Simulation summary

LiMn6Ge6 (P6/mmm) / DFT-r2SCAN (remark: the magnetic order is undecided) / max. atomic moment: 2.53 Bohr magnetons / magnetisation μ0M: 0.90 T / magnitude of the spin polarization at the Fermi level: 31 % / energetic preference for ferromagnetism over the lowest-lying alternative ordering: 1 meV per magnetic atom
CdSO4 (Cmcm) / DFT-HSE06 / cell volume per atom: 13 A^3/atom [experimental value: CdSO4 (Pmn21): volume = 12.12 Å³/atom (diffraction)]
B20 RuSi / DFT-r2SCAN / formation energy per atom: -0.7 eV per atom [experimental value: RuSi (phase not stated): formation enthalpy = -67 kJ/mol, or -0.347 eV/atom (298 K)]
PdAu3 (I4/mmm), face: (1 1 2) / DFT-r2SCAN (remark: on (112)) / r2SCAN potential of zero charge E_pzc: 0.57 V / double-layer capacitance (r2SCAN): 13.5 μF/cm²
calcite-type ZnCO3 / DD-RSH-CAM with spin-orbit coupling / theoretical bandgap difference (lowest direct − fundamental, DD-RSH-CAM): 0.86 eV
Ir3Si4 (Pnma) / DFT-r2SCAN / lowest E_f (antisite pair): 1.58 eV
ZrNb5C5 (C2/m), elements: metals / DFT-r2SCAN / lowest E_f (antisite pair): 0.20 eV
TlAsSe3 (P2_1) / HSE06+D3 / theoretical bandgap energy: 1.6 eV
MgZr4N5 (I4/m) / DFT-r2SCAN / ρ_calc: 6.49 g/cm³ / energy relative to competing phases: 13 meV/atom / crystal binding energy relative to isolated atoms: 6.66 eV per atom / DOS at EF: 0.21 per eV per atom
MoBe16Sn7Ge8As32 (P-4) / HSEsol (remark: the magnetic order is undecided) / max. atomic moment: 1.35 Bohr magnetons / magnetisation μ0M: 0.02 T
TlTeF5 (Pnma), (101) surface plane / r2SCAN+rVV10 / E_surf: 0.2 J m-2
Ca3In2Br8 (R-3m) / r2SCAN+rVV10 / cell volume per atom: 36 A^3/atom